First-principles data

| Formula | Space group | Case | Method | Result | expt. |
|---|---|---|---|---|---|
| Nb₃O₉Pb₂Sn | P-3m1 | - | r²SCAN | DOS within ~0.4 eV of E_F 0.360 states/eV per atom | - |
| cubic perovskite barium titanate | - | -3% (001) biaxial strain | MACE-MPA-0 (machine-learned potential) | volume per atom 12.7 Å^3/atom | unstrained BaTiO3 (Pm-3m): volume = 12.87 Å³/atom (diffraction) |